Computed values

Task: estimate the PET-OMat-S (machine-learned potential) result for Ba2SrCdTe4 [Cmmm].
Answer: energy relative to the P2/m order 39.01 meV/atom

Task: estimate the PBEsol result for Ag$_{2}$CoSnS$_{4}$ [I$\bar{4}$].
Answer: transverse speed of sound in a polycrystal 1.919 km/s and elastic Debye temperature 232.1 K

Task: estimate the PBEsol result for Ag$_{2}$SnBiTe$_{4}$ [Imma] (Imma ordered phase, 62% dissimilar pairs).
Answer: energy of formation -0.1 eV per atom

Task: estimate the r2SCAN+D3(BJ) result for VNb$_{2}$Pt$_{2}$S$_{10}$ [P$\bar{3}$m1].
Answer: energy of formation -0.9 eV per atom

Q: What does HSE06 give for La3YSc2O9 [P3m1] (on the lattice of La3YLu2O9)?
A: The calculated band gap is 5.0 eV.

Q: What does HSEsol give for HfZr2Pt4Ge2Si2 [Immm]?
A: The volume is 16 Å³ per atom.

Q: What does LDA give for CsBiS$_{2}$ [R3m]?
A: The mean electron mass is 0.22 electron masses.

Q: What does rev-vdW-DF2 give for α-elemental nitrogen [Pa$\bar{3}$] (pressurized to 1.5 GPa) (remark: doubtful: the pseudopotential, basis or grid may have caused an error)?
A: The calculated smallest direct gap is 6.788 eV.
In the lab, N2 (Pa-3) shows an optical gap of 8.5 eV (film, 6 K, VUV absorption).